DFT results

tetragonal GeIr<sub>2</sub>O<sub>6</sub> in P-42<sub>1</sub>m, no. 113 by DFT (r2SCAN) -> atomic volume 10 Å3/atom
triclinic MgO<sub>5</sub>Ru<sub>2</sub> in P-1, no. 2 by DFT (r2SCAN) -> atomic volume 11 Å3/atom
AuScTe3 in P63/mmc by r²SCAN+rVV10 -> atomic volume 31 Å3/atom
Nb2Rh2B3 in Cmcm by DFT (r2SCAN) -> atomic volume 11 Å3/atom
orthorhombic sodium nickel trifluoride in Cmcm, no. 63 by DFT (r2SCAN) -> atomic volume 11 Å3/atom; vs measured: volume = 11.26 Å³/atom (293 K, diffraction)
hexagonal Mg<sub>4</sub>Na in P-6, no. 174 by DFT (r2SCAN) -> atomic volume 25 Å3/atom
orthorhombic BTh in Pnma, no. 62, NM calculation by DFT (r2SCAN) -> atomic volume 20 Å3/atom
triclinic NbO<sub>4</sub>Si in P1, no. 1 by DFT (r2SCAN) -> atomic volume 14 Å3/atom
orthorhombic BaFeTe<sub>3</sub> in Amm2, no. 38 by DFT (r2SCAN) -> atomic volume 32 Å3/atom
monoclinic CoO<sub>3</sub>Ru in C2/m, no. 12 by r²SCAN+U -> atomic volume 12 Å3/atom
Sr2AlIrS5 in P2/c by DFT (r2SCAN) -> atomic volume 24 Å3/atom
orthorhombic Cu<sub>2</sub>S<sub>4</sub>Zn<sub>3</sub> in Cmm2, no. 35 by r²SCAN+rVV10 -> atomic volume 18 Å3/atom
trigonal GeO<sub>2</sub>Zr<sub>2</sub> in P-3m1, no. 164 by DFT (r2SCAN) -> atomic volume 15 Å3/atom
tetragonal Cu<sub>2</sub>O<sub>2</sub>Sr in I4<sub>1</sub>/amd, no. 141 by r²SCANh -> atomic volume 15 Å3/atom
trigonal As<sub>2</sub>Cu<sub>4</sub>P<sub>2</sub>Ti in P-3m1, no. 164 by r²SCAN+rVV10 -> atomic volume 16 Å3/atom
orthorhombic dithulium trisulfide in Immm, no. 71 by DFT (r2SCAN) -> atomic volume 25 Å3/atom; vs measured: Tm2S3 (R-3c): volume = 24.11 Å³/atom (diffraction)
orthorhombic FeGeS<sub>2</sub> in Pnma, no. 62 by r²SCAN+rVV10 -> atomic volume 21 Å3/atom
monoclinic AgHf<sub>2</sub>Se<sub>4</sub> in C2/c, no. 15 by r²SCAN+rVV10 -> atomic volume 24 Å3/atom
anti-K2NiF4-type As<sub>2</sub>Ca<sub>4</sub>O by r²SCAN+rVV10 -> atomic volume 22 Å3/atom
orthorhombic N<sub>5</sub>TaY<sub>2</sub>Zn<sub>2</sub> in Cmc2<sub>1</sub>, no. 36 by DFT (r2SCAN) -> atomic volume 14 Å3/atom
tetragonal GaGePd<sub>4</sub>Sc<sub>2</sub> in P4/mmm, no. 123 by DFT (r2SCAN) -> atomic volume 16 Å3/atom
monoclinic Al<sub>2</sub>BiRh<sub>2</sub> in P2<sub>1</sub>/m, no. 11 by r²SCAN+rVV10 -> atomic volume 17 Å3/atom
monoclinic Ga<sub>2</sub>S<sub>6</sub>SiZn in Cc, no. 9 by r²SCAN+rVV10 -> atomic volume 21 Å3/atom
orthorhombic CoHfN<sub>3</sub>Y in Pmmn, no. 59 by r²SCANh -> atomic volume 12 Å3/atom